First-principles data

1. Ga4Sb3As (I-42m): r²SCANh enthalpy of formation -0.30 eV per atom
2. GeC6P2H18Cl4 (P21/c), (011) surface: r²SCAN+rVV10 surface energy 0.14 J m-2
3. brownmillerite-type Sr2MnGaO5: r2SCAN maximum local magnetic moment 3.15 μ_B, magnetization 0.00 T, energy by which FM order is favored over the best competing order -52 meV per magnetic atom; vs experimental value: ordered moment 3.16 μB (for Mn, neutron powder diffraction)
4. Fe1 Mn2 N8 Sr8 (C2/m), (110)-oriented surface: r2SCAN surface energy 0.80 J m-2
5. Au11 Ba1 Zn1 (C2/m): r2SCAN V/N 19.4 A^3/atom
6. HoInTe2 (R-3m): r²SCAN+rVV10 B_0 34 GPa
7. O6 Si2 Zr1 (C2/c): r²SCAN+rVV10 B_0 100 GPa
8. Al8 Ca1 Cu4 (I4/mmm), (100)-oriented surface: r2SCAN surface energy 1.08 J m-2
9. Ca3MgO4 (Cmmm), interstitial Co: r²SCAN, against HSE06's band edges acceptor ionisation energy (E_A − E_V) 5.05 eV
10. D022-TiGa3 (I4/mmm): r2SCAN magnetization M 0.00 μB per atom
11. CaCd3Se4 (P-43m): r²SCAN+rVV10 density 4.81 g cm⁻³, formation energy with respect to competing phases 111 meV per atom, cohesive energy 3.14 eV per atom
12. O28 Si8 W1 Y7 (P1): r²SCAN0 density 4.46 g cm⁻³, formation energy with respect to competing phases 38 meV per atom